[DFT (r2SCAN)] TbAuIn2 [No. 63], interstitial H atom (remark: 4f moments left out): Eb of one added H atom = -0.09 eV, relaxation volume of one H interstitial = 4.3 Å^3, total magnetic moment of the cell with one extra H atom relative to the pristine cell = 0.00 μB
[DFT (r2SCAN)] FeCo2 [No. 123], (001)-oriented surface: surface energy per unit area = 2.76 J/m^2
[the study of doping limits (r2SCAN, against HSE06's band edges)] CdZn2O3 [No. 36]: p-type pinning energy relative to the VBM = 0.21 eV, upper limit of the Fermi level under n-type doping, measured down from the CBM = -1.657 eV
[DFT (LDA)] ilmenite-type NaNbO3 [R-3]: shear elastic modulus = 44 GPa, Young's modulus of elasticity = 115 GPa
[DFT (r2SCAN)] HgCdO2 [No. 12]: mean atomic volume = 16.2 Å³/atom [observed: volume = 15.04 Å³/atom (diffraction)]
[r2SCAN+rVV10] CuGaGeTe4 [No. 82]: ρ_calc = 5.85 g/cm³, energy relative to competing phases = -5 meV per atom, cohesive energy (E_coh) = 3.22 eV per atom
[r2SCAN+rVV10] Th5Sn3 [P63/mcm]: mean atomic volume = 30.9 Å³/atom [observed: volume = 30.53 Å³/atom (diffraction)]
[r2SCAN+rVV10] PbSbO2I [No. 63], (130)-oriented surface: surface energy per unit area = 0.38 J/m^2
[DFT (r2SCAN)] palmierite-type barium phosphate: magnetization M = 0.00 Bohr magnetons per atom
[HSEsol] Be8Si8BiSb15 [C2]: calculated Eg = 0.83 eV
[DFT (r2SCAN)] LaWBO6 [No. 4], neutral O-site vacancy: M_tot(with vacancy) − M_tot(pristine) = 0.00 μB
[r2SCAN+rVV10] Sc6As5Te [No. 12]: magnetization M = 0.00 Bohr magnetons per atom
[band alignment (HSE06, as a correction to r2SCAN+rVV10)] Cu3TaTeSe2S [No. 8], (110)-oriented surface: limiting carrier injection barrier from rutile TiO2 (HSE06) = -3.49 eV, energy barrier for hole transfer from rutile-phase TiO2 calculated with HSE06 = -3.49 eV, HSE06 conduction band offset at the most stable surface relative to rutile TiO2 = 2.23 eV
[DFT (r2SCAN)] Ca3As2 [R-3c], (01-12) surface: ionisation energy = 4.08 eV
[DFT (r2SCAN)] SrCrReO6 [No. 149]: incompressibility = 103 GPa
[DFT (r2SCAN)] Fe4Al3Si [P-1], (001) surface: surface energy per unit area = 1.67 J/m^2
[DFT (r2SCAN)] K4As2Se5 [No. 14], neutral Se-site vacancy, in the selenium-rich limit: defect formation enthalpy ΔHf = 0.93 eV
[DFT (r2SCAN)] Ta7Nb8PbC16 [No. 2], (031)-oriented surface: workfunction = 3.54 eV
[r2SCAN+rVV10] Zr2As3Se [No. 99]: magnetization M = 0.00 Bohr magnetons per atom
[DFT (r2SCAN)] La3BiO6 [No. 11]: mean atomic volume = 16.2 Å³/atom
[the study of adsorption in HSE06+D4 (starting from r2SCAN+rVV10's structures)] Ag2HgGeTe3S [No. 8], (010)-oriented surface (remark: at this coverage): HSE06+D4 adsorption energy of hydrogen = 0.79 eV
[DFT (r2SCAN)] La2MgMnO6 [No. 148] (remark: the magnetic order is undecided): largest atomic magnetic moment = 2.47 μB, Js = 0.00 T, energy by which FM order is favored over the best competing order = -5 meV per magnetic atom
[r2SCAN+rVV10] La6UO12 [R-3]: formation enthalpy = -3.77 eV per atom
[DFT (r2SCAN)] Sr3Ta6Si4O26 [No. 189], (0001)-oriented surface: surface energy per unit area = 1.01 J/m^2